Simulation summary

DFT (LDA) predicts that body-centered cubic niobium has a K0 of 193 GPa. As measured, Nb (Im-3m) has a bulk modulus of 175.7 GPa (isothermal, diamond anvil cell XRD).
DFT-PBE predicts that MnFe3Ni4 [I4/mmm] (+0.5% uniaxial strain along [001]) has an average strain perpendicular to the loading direction of -0.275 %.
PET-MAD-S 1.6 (machine-learned potential) predicts that ZrWGe₄ [#3] has a K0 of 129 GPa.
DFT (LDA) predicts that Sn₃Si₃C₂Ge₄ [#25] ((100)-plane biaxial strain: -1%) has a density of states N(E) averaged over approximately EF ± 0.4 eV of 0.128 states/eV per atom.
DFT-r2SCAN predicts that AgCoVF6 [Cmm2] has a maximum local spin moment of 2.780 μB.
PET-MAD-S 1.6 (machine-learned potential) gives CdSn₄S₂Te₃ [#107] an average volume per atom of 29 A^3/atom.
DFT-r2SCAN gives rock-salt potassium iodide an average volume per atom of 45 A^3/atom. When it is measured, the volume is 44.09 Å³/atom (diffraction).
DFT-PBEsol gives GeSiSb₂O [#9] an average volume per atom of 24 A^3/atom.
SevenNet-l3i5 (machine-learned potential) gives InAlP2 [P3m1] (+3% uniaxial strain along [1-100]) an average volume per atom of 24 A^3/atom.
DFT-PBEsol predicts that CaMg₄Mn [#187] (remark: doubtful: it includes the strain energy of another functional's geometry) has a formation energy from the elements of 0.3 eV/atom.
DFT-PBEsol predicts that a sheet of WMo2S6 (+2.4% biaxial strain in its plane) has a ⟨dNN⟩ of 2.408 Å, a thickness d from the bottommost to the topmost atom of 3.075 Å, a min. Mo–1NN distance of 2.407 Å and a longest Mo–X distance (X = first-shell neighbor) of 2.419 Å.
r²SCAN+D3(BJ) predicts that an ultrathin sheet of Sb₂SeTe₂ (uniaxial Δa/a0 = +1.5% at fixed transverse dimensions, with a the shortest lattice vector) (remark: doubtful) has an electron affinity (EA) of 4.3 eV.
PET-OMat-S (machine-learned potential) gives Cu2In5 [I4/mmm] (at 6 GPa) an average volume per atom of 20 A^3/atom.
DFT-PBE gives TlCrS₂ [#160] a net magnetization of 0.7 μB/atom. In experiments on TlCrS2 (phase not stated), the saturation moment per atom is 0.497 μB (powder, 3 K).
DFT-PBE predicts that ordered Mg₀.₅Hg₀.₅Se [#160] ((0001)-plane biaxial strain: -1.6%) has an a-axis length of 4.282 Å, a cell parameter along the c axis of 21.35 Å, a calculated density of 5.625 g/cm3, a ⟨dNN⟩ of 2.618 Å, a min. Se–1NN distance of 2.596 Å and a longest Se–X distance (X = first-shell neighbor) of 2.694 Å.
rSCAN gives ReO3-type tungsten(VI) oxide (remark: doubtful: it includes the strain energy of another functional's geometry) a formation energy from the elements of -2.3 eV/atom. When it is measured, the formation enthalpy is -843 kJ/mol, or -2.18 eV/atom (ReO3 type).
DFT-PBE gives an ultrathin sheet of MoSe₂ (molybdenum diselenide) (uniaxially strained by +0.5% along a shortest lattice vector) an energy relative to the unstrained structure of 0.200 meV/atom and a σ2D (uniaxial, tensile positive) of 0.506 N/m.
DFT-PBE predicts that NaGe3P3 [Pmc21] (-3% biaxial strain in the (001) plane, other dimensions held) (remark: doubtful) has a directionally averaged hole effective mass (harmonic mean) of 1.164 m_0.
DFT (LDA) gives In₄NAs₃ [#25] ((010)-plane biaxial strain: -1%) a calculated electronic band gap of 0.0 eV.
DFT-PBEsol gives TiWAl₄ [#38] an average volume per atom of 15 A^3/atom.
rev-vdW-DF2 predicts that GeBi₃SbTe₇ [#156] ((0001)-plane biaxial strain: -3%) (remark: doubtful: the gap is so narrow that the bands may be inverted) has a directionally averaged hole effective mass (harmonic mean) of 0.089 m_0.
MACE-MPA-0 (machine-learned potential) predicts that ordered Sn₀.₅Si₀.₅O₂ [#51] has an average volume per atom of 23 A^3/atom.
DFT-r2SCAN gives rock-salt InN [Fm-3m] a G_VRH of 110.0 GPa, a Hill-averaged Young's modulus of 275.8 GPa, a C11 of 294.3 GPa, a C12 of 132.4 GPa and a C44 of 135.1 GPa.
PW91 predicts that In₄GaAl₃N₈ [#8] has a calculated minimum direct band gap of 0.792 eV.
DFT-PBE gives an ultrathin sheet of TiSnSSe₃ (uniaxially strained by -1% along a shortest lattice vector) an a-axis length of 3.604 Å, a unit cell dimension b of 6.605 Å, a ⟨dNN⟩ of 2.546 Å, a thickness d from the bottommost to the topmost atom of 3.131 Å, a min. Sn–1NN distance of 2.653 Å and a longest Sn–X distance (X = first-shell neighbor) of 2.866 Å.
rVV10 predicts that SnGeBi4Se8 [C2/m] has a lowest zone-centre optic mode frequency (negative when imaginary) of -25.87 cm-1.
DFT (LDA) gives La₂Co₂O₃Se₂ [#139] (ferromagnetic) (remark: doubtful: it includes the strain energy of another functional's geometry) a formation energy from the elements of -2.0 eV/atom.
r²SCAN+rVV10 gives TiCoTe4 [P2/m] a density of states N(E) averaged over approximately EF ± 0.4 eV of 0.494 states/eV per atom.
PBE+D3(BJ) predicts that MoSSe [#187] has a directionally averaged hole effective mass (harmonic mean) of 0.778 m_0.
SevenNet-l3i5 (machine-learned potential) gives GeSi3 [Pm] an average volume per atom of 21 A^3/atom.
rev-vdW-DF2 predicts that Zr₂Si₃C₃Sn₂ [#156] (constrained to the Ge₂Si₃C₃Sn₂ lattice) has a calculated electronic band gap of 0.0 eV.
DFT-PBEsol predicts that Mg₂AsI [#160] (ε_biax = +3% in the (0001) plane, all other strains zero) has a ⟨dNN⟩ of 2.644 Å, a min. I–1NN distance of 2.984 Å and a longest I–X distance (X = first-shell neighbor) of 3.361 Å.